* delta-Ni2Al3 (P-3m1): r2SCAN volume 13.5 Å³ per atom
* BC2N (P2221), +1% uniaxial strain along [001]: PBEsol (remark: without LO-TO splitting) highest zone-center phonon 1234 cm⁻¹
* LaMnSi2 (Cmcm), +3.6% biaxial strain in the (100) plane: PBE magnetic moment 0.49 μB per atom; vs measured: LaMnSi2 (Cmcm): net moment = 0.45 μB/atom (extrapolated to infinite field, at 4.2 K, by magnetic measurements, on a polycrystal)
* monoclinic hafnium zirconium selenide (HfZr3Se8) (C2/m), +3.6% shear strain between [100] and [010]: PET-OMat-S (machine-learned potential) energy relative to the unstrained cell 6.090 meV/atom, shear stress 2.227 GPa
* tetragonal yttrium lutetium oxide (YLuO3) (I4/mcm): PBE volume 14.1 Å³ per atom
* orthorhombic HfZrW2Mo2 intermetallic (Imm2), at 3 GPa: TPSS density of states within about 0.2 eV of the Fermi level 0.478 states/eV per atom
* tetragonal BaHfO2S (P4/mmm): PBEsol volume 17.9 Å³ per atom
* rhombohedral hafnium zirconium nitride (Hf2Zr2N3) (R3m): r2SCAN density of states within about 0.2 eV of the Fermi level 0.569 states/eV per atom
* tetragonal potassium zinc oxide (K2Zn6O7) (P4_2/mnm), +1.5% biaxial strain in the (100) plane: SevenNet-l3i5 (machine-learned potential) volume 13.9 Å³ per atom; vs measured: unstrained K2Zn6O7 (P42nm): volume = 13.20 Å³/atom (diffraction)
* monoclinic SiWO5 (Pm), +1.5% biaxial strain in the (001) plane, other dimensions held: rev-vdW-DF2 energy relative to the unstrained cell 2.284 meV/atom, mean in-plane stress, positive in tension 1.913 GPa
* trigonal CdZn5S5Se (P3m1), -2% biaxial strain in the (11-20) plane: Stillinger-Weber (force field) volume 20.7 Å³ per atom
* rhombohedral bismuth ruthenium oxide (BiRuO3) (R3c), +1.2% uniaxial strain along [0001]: r2SCAN lattice constant a 5.733 Å, lattice constant c 12.88 Å, density 9.729 g/cm³, mean distance to the nearest neighbour 2.116 Å, shortest distance from O to its first shell of neighbours 2.053 Å, longest distance from O to its first shell of neighbours 2.067 Å
* perovskite rubidium cobalt trifluoride: PET-OMat-S (machine-learned potential) shear modulus (Hill average) 33.63 GPa, Young's modulus (Hill average) 86.57 GPa; vs measured: shear modulus = 39.68 GPa (cubic perovskite, 295 K, Hill average of single-crystal elastic constants, ultrasonic pulse)
* cubic titanium aluminum nitride (Ti3AlN) (Pm-3m), at 3 GPa: LDA lowest optical phonon at the zone centre (negative if imaginary) 124.3 cm⁻¹
* orthorhombic Al4P2AsSb (Pmm2), +2% uniaxial strain along [010], other dimensions held: PBEsol0 theoretical smallest direct gap 1.843 eV
* tetragonal Na2Zn2SiSe (P4mm): PET-OMAD-S (machine-learned potential) bulk modulus 36 GPa
* CaHfO3 (Pm-3m), on the lattice of CaTiO3: rev-vdW-DF2 theoretical band gap 3.97 eV
* orthorhombic tridymite (SiO2) (C2221), +0.75% biaxial strain in the (001) plane: MACE-MPA-0 (machine-learned potential) energy relative to the unstrained cell 0.359 meV/atom, mean in-plane stress, positive in tension 0.470 GPa
* C15 ScIr2 (Fd-3m), +1.6% biaxial strain in the (110) plane: PBEsol density of states within about 0.2 eV of the Fermi level 0.667 states/eV per atom, energy relative to the unstrained cell 10.58 meV/atom, mean in-plane stress, positive in tension 6.439 GPa
* monoclinic InSbTe3 (C2), on the lattice of BiSbTe3: PBE density of states within about 0.2 eV of the Fermi level 0.261 states/eV per atom
* CoNiSi4 (P4/mmm): LAK density of states within about 0.2 eV of the Fermi level 0.177 states/eV per atom
* δ′-niobium(III) nitride: r2SCAN elastic constant C13 164.3 GPa, elastic constant C33 783.8 GPa, elastic constant C44 261.3 GPa, Poisson's ratio (Hill average) 0.269, longitudinal speed of sound in a polycrystal 8.250 km/s, transverse speed of sound in a polycrystal 4.635 km/s; vs measured: NbN (hexagonal epsilon-NbN, P63/mmc): Poisson's ratio = 0.272 (ceramic, 300 K, ultrasonic interferometry), longitudinal speed of sound = 8.77 km/s (ceramic, 300 K, ultrasonic interferometry), transverse speed of sound = 4.91 km/s (ceramic, 300 K, ultrasonic interferometry)
* Hf2SnS5Se, two-dimensional structure: WC electron effective mass 0.44 electron masses
* HfTi3O8 (Pmmm): PW91 theoretical band gap 1.76 eV